{"compound": "Ge₃Sc₅", "space_group": "P6₃/mcm", "system": "(0001) plane strained biaxially by -3%", "method": "r2SCAN+SOC", "volume [Å³ per atom]": 19.2}
{"compound": "ordered Ga₁.₅Al₁.₅N₂P", "space_group": "P3m1", "method": "PET-OMat-S (machine-learned potential)", "formation energy [eV per atom]": -0.62}
{"compound": "Hg₂LiTe₄Tl", "space_group": "P1", "method": "DFT-PBEsol", "density [g/cm³]": 6.873, "mean distance to the nearest neighbour [Å]": 2.757, "lattice constant a [Å]": 7.892, "lattice constant b [Å]": 7.939, "lattice constant c [Å]": 9.169}
{"compound": "Cd2FeO3Cl", "space_group": "P4/nmm", "method": "hybrid DFT (HSE06)", "largest spin moment on one atom [μB]": 4.183}
{"compound": "Zr2MoSi2", "space_group": "C2/m", "method": "MACE-MPA-0 (machine-learned potential)", "volume [Å³ per atom]": 17.6}
{"compound": "AlCl₆Fr₂K", "space_group": "Fm3̄m", "method": "hybrid DFT (HSE06)", "calculated smallest direct gap [eV]": 5.899, "median energy of the optical transitions [eV]": 11.89}
{"compound": "CCrN₂Ta₂", "space_group": "I4/mmm", "method": "PBEsol+DMFT", "largest lasting moment of a d shell in the paramagnet [μB]": 1.415, "largest instantaneous moment of a d shell [μB]": 2.231}
{"compound": "TaWNi12Ga2", "space_group": "I4/mmm", "method": "WC", "calculated band gap [eV]": 0.00}
{"compound": "wolframite-type O₄ScTa", "method": "vdW-DF-C09", "remark": "doubtful", "mean electron effective mass [electron masses]": 1.60}
{"compound": "InMg₂N₄Sb", "space_group": "Pmn2₁", "method": "DFT (r2SCAN)", "hole mass (harmonic mean over directions) [m_e]": 0.520}
{"compound": "ordered InAs₀.₄Sb₀.₆", "space_group": "R3m", "method": "DFT (r2SCAN)", "density [g/cm³]": 5.560, "mean distance to the nearest neighbour [Å]": 2.723, "lattice constant a [Å]": 4.514, "lattice constant c [Å]": 55.31, "mean distance from the In site to its 4 nearest neighbours [Å]": 2.766}
{"compound": "Ti3Pd2PtIn3", "space_group": "P-62m", "system": "+3.6% uniaxial strain along [0001]", "method": "DFT (r2SCAN)", "remark": "doubtful", "energy relative to the unstrained cell [meV/atom]": 6.697}
{"compound": "InN", "space_group": "P4₂/mnm", "method": "mBEEF", "volume [Å³ per atom]": 16.4, "expt.": "InN (P63mc): volume = 15.39 Å³/atom (diffraction)"}
{"compound": "CoRh₃S₄Sb₄", "space_group": "R3", "method": "hybrid DFT (HSE06)", "calculated band gap [eV]": 1.46}
{"compound": "InRh", "space_group": "C2/m", "method": "mBEEF", "remark": "doubtful: it includes the strain energy of another functional's geometry", "formation energy [eV per atom]": -0.35}
{"compound": "InAl3P3N", "space_group": "Pmm2", "method": "PBEsol0", "calculated band gap [eV]": 2.32}
{"compound": "InGa3AsSb3", "space_group": "P3m1", "system": "on the lattice of InGa3PSb3", "method": "rSCAN", "density of states within about 0.2 eV of the Fermi level [states/eV per atom]": 0.050}
{"compound": "BeMn₃Te₄", "space_group": "P4̄m2", "system": "under uniaxial strain of +2.25% in the [110] direction, other dimensions fixed", "method": "PBEsol+DMFT", "largest lasting moment of a d shell in the paramagnet [μB]": 4.809, "largest instantaneous moment of a d shell [μB]": 4.829}
{"compound": "AlBi₃Ni₁₂", "space_group": "P4/mmm", "method": "HSEsol", "calculated band gap [eV]": 0.00}
{"compound": "NbSe₃TeZr", "space_group": "Pm", "method": "r2SCAN+rVV10", "shortest distance from Te to its first shell of neighbours [Å]": 2.814, "longest distance from Te to its first shell of neighbours [Å]": 2.891}
{"compound": "Cu₃O₂PbSe₂", "space_group": "Fmm2", "method": "hybrid DFT (HSE06)", "calculated band gap [eV]": 0.00}
{"compound": "Fe₂KSe₂", "space_group": "I4/mmm", "method": "hybrid DFT (HSE06)", "calculated band gap [eV]": 0.00}
{"compound": "As₃B₆InN₄", "space_group": "Imm2", "system": "(010) plane strained biaxially by -2.4%", "method": "DFT (r2SCAN)", "longest distance from In to its first shell of neighbours [Å]": 2.109, "strain normal to the (010) plane [%]": 1.182}
{"compound": "CoGePtSi₃", "space_group": "R3m", "method": "hybrid DFT (HSE06)", "density of states within about 0.2 eV of the Fermi level [states/eV per atom]": 0.154, "shear modulus (Hill average) [GPa]": 46.48, "Young's modulus (Hill average) [GPa]": 127.7, "elastic constant C11 [GPa]": 241.0, "elastic constant C12 [GPa]": 112.0, "elastic constant C13 [GPa]": 151.6}